* antimony sulfobromide [Pnma]: r2SCAN-L volume 28.2 Å³/atom [experiment: volume 26.01 Å³/atom (diffraction)]
* α-yttrium trialuminide: BEEF-vdW lattice constant a 6.303 Å, lattice constant c 4.567 Å [experiment: a = 6.276, c = 4.582 Å (Ni3Sn type, single crystal, X-ray diffraction)]
* TiNiSb [F-43m]: DFT (PBEsol) volume 16.9 Å³/atom [experiment: volume 16.87 Å³/atom (diffraction)]
* CdSiO3 [P21/c]: hybrid DFT (HSE06) calculated band gap 4.42 eV [experiment: band gap 5.1 eV (powder, 10 K, synchrotron UV-VUV luminescence excitation edge)]
* gamma(H)-MoBi$_{2}$O$_{6}$: r2SCANh formation energy -1.70 eV/atom
* fluorite thoria: SCAN isotropic shear modulus 97.1 GPa, isotropic Young's modulus 251 GPa, isotropic Poisson's ratio 0.294, elastic constant C11 376 GPa, elastic constant C12 117 GPa, elastic constant C13 117 GPa [experiment: shear modulus 94.2 GPa (thorianite, fluorite type), Young's modulus 240.27 GPa (ceramic, 293 K, 0.5% CaO added, density 9630 kg/m3), Poisson's ratio 0.28 (303 K, density 9700 kg/m3), C11 367 GPa (fluorite, single crystal), C12 106 GPa (fluorite, single crystal)]
* Ni$_{5}$Pr [P6/mmm]: optB86b-vdW volume 13.9 Å³/atom [experiment: volume 14.12 Å³/atom (diffraction)]
* hexagonal InSc$_{3}$ [P6$_{3}$/mmc]: vdW-DF2 lattice constant a 6.486 Å, lattice constant c 5.293 Å [experiment: a = 6.42, c = 5.18 Å (X-ray diffraction)]
* full-Heusler SnZrNi$_{2}$: revPBE lattice constant a 6.351 Å [experiment: a = 6.266 Å (diffraction)]
* Cs2ZnGe3Te8 [#19]: r2SCAN0 calculated least direct gap 2.14 eV [experiment: band gap 1.07 eV (orthorhombic)]
* ilmenite nickel(II) titanate: hybrid DFT (HSE06) calculated band gap 4.41 eV
* hexagonal cadmium selenide, based on the r²SCAN-rVV10 crystal structure: DFT (PBEsol) (remark: on the structure from r²SCAN+rVV10) electronic permittivity 7.94 [experiment: electronic permittivity 6.35 (wurtzite)]
* beryllium carbide [Fm$\bar{3}$m]: DFT (r2SCAN) formation energy -0.29 eV/atom [experiment: formation enthalpy -117.15 kJ/mol (298.15 K)]
* Ba3Ta2Se9 [P21/c]: PBE0 calculated band gap 2.58 eV [experiment: band gap 1.6 eV (monoclinic Ba3TM2Se9 type, powder, 298 K, UV-vis diffuse reflectance)]
* cubic perovskite calcium titanate: r2SCAN+D3 calculated least direct gap 2.81 eV [experiment: CaTiO3 (orthorhombic perovskite, Pnma): smallest direct gap 3.5 eV (Gamma-Gamma, approximate)]
* In$_{2}$Li$_{2}$SiS$_{6}$ [Cc]: hybrid DFT (HSE06) volume 22.5 Å³/atom [experiment: volume 21.87 Å³/atom (296 K, diffraction)]
* RbBi2 [Fd-3m]: optB86b-vdW longitudinal speed of sound 2.48 km/s, transverse speed of sound 1.19 km/s, Debye temperature 120 K [experiment: Debye temperature 127 K (single crystal, calorimetric, low-temperature specific heat)]
* fluorite-type In$_{2}$Au: DFT (PBEsol) lattice constant a 6.539 Å [experiment: a = 6.5 Å (C1 (fluorite or antifluorite type))]
* orthorhombic IrV: revPBE+D3 volume 13.2 Å³/atom [experiment: volume 13.67 Å³/atom (diffraction)]
* alpha-beryllium hydride [Ibam]: BEEF-vdW lattice constant a 4.285 Å, lattice constant b 9.219 Å, lattice constant c 7.755 Å [experiment: a = 4.16, b = 9.082, c = 7.707 Å (diffraction, on the paper's own axes)]
* fayalite (iron orthosilicate): r2SCAN+U formation energy -2.20 eV/atom [experiment: formation enthalpy -353.85 kcal/mol, or -2.1921 eV/atom (298 K)]
* witherite (barium carbonate) [Pnma]: HSEsol calculated least direct gap 6.24 eV
* CdBi$_{2}$S$_{4}$ [C2/m]: PBE0 volume 25.6 Å³/atom
* orthorhombic iodine: PBE+D3 volume 39.7 Å³/atom [experiment: volume 42.63 Å³/atom (diffraction)]